DFT results

| crystal | space group | case | theory | remark | result | experimental value |
|---|---|---|---|---|---|---|
| F$_{6}$MgMnV | P4$_{2}$nm, No. 102 | - | r²SCAN+U | - | calculated minimum direct band gap 2.58 eV | - |
| As$_{2}$BaGe$_{2}$ | P4$_{2}$mc, No. 105 | temperature: 300 | derived from AMSET without the carriers' screening of phonons (r²SCAN's bands fitted to HSE06's, with spin-orbit coupling), and from the phonons' Boltzmann equation (r²SCAN) | - | maximum n-type thermoelectric figure of merit at room temperature using the computed κ$_{L}$ 0.23 | - |
| Ge$_{2}$NdZn$_{2}$ | I4/mmm, No. 139 | - | r2SCAN meta-GGA | - | heat of formation -0.5 eV per atom | - |
| Cd2ZnBeS4 | I-4 | - | r²SCAN+rVV10 | - | heat of formation -0.9 eV per atom | - |
| zinc silicate-II | - | - | r2SCAN meta-GGA | without LO-TO splitting | highest Γ-point phonon frequency 926 cm^-1 | - |
| S$_{10}$Se$_{5}$Si$_{4}$Sn$_{8}$Te | P1, No. 1 | - | r²SCAN+rVV10 | - | bulk modulus B$_{0}$ 19 GPa | - |
| GeSc$_{2}$Se$_{2}$ | P4/nmm, No. 129 | - | r2SCAN meta-GGA | - | crystal density 5.12 g cm⁻³; formation energy ΔE$_{cp}$ relative to the most competing phases 52 meV/atom; cohesion energy 4.92 eV per atom; D(E$_{F}$) 0.30 per eV per atom | - |
| Li2LuScCO2 | P21/m | - | r2SCAN meta-GGA | - | heat of formation -2.0 eV per atom | - |
| N$_{2}$OZr$_{6}$ | Pnnm, No. 58 | - | r2SCAN meta-GGA | - | shear modulus G 93 GPa; elastic modulus (E) 235 GPa | - |
| sillimanite (Al$_{2}$O$_{5}$Si) | - | - | DD-RSH-CAM | - | calculated band gap 9.6 eV | band gap 9.1 eV (single crystal, XPS valence edge plus core-level electron energy loss onset) |
| Al$_{38}$CdSb$_{40}$Ti | P$\bar{4}$, No. 81 | - | r²SCAN+rVV10 | - | volume per atom 29 Å^3/atom | - |
| Bi$_{7}$Te | C2/m, No. 12 | - | r²SCAN+rVV10 | - | calculated band gap 0.0 eV | - |
| Si14CP12H4 | Cm | - | r2SCAN meta-GGA | - | crystal density 1.88 g cm⁻³; formation energy ΔE$_{cp}$ relative to the most competing phases 41 meV/atom; cohesion energy 4.11 eV per atom | - |
| N$_{3}$Nb$_{2}$ | Pnma, No. 62 | - | r2SCAN meta-GGA | - | width of the hyperbolic energy window 0.00 eV; C* (CIE L*C*h) 1; lightness in CIE L*a*b* colour space 69; a* 0.00; colour coordinate b* -1; minimum plasma frequency over polarization directions 1.66 eV | - |
| AlGaHfN$_{4}$Zn | I$\bar{4}$, No. 82 | - | HSE06 hybrid DFT | - | calculated band gap 3.8 eV | - |
| spinel CdAl2O4 | Fd-3m | (311) surface | r2SCAN meta-GGA | may be polar | surface energy γ 1.5 J/m^2 | - |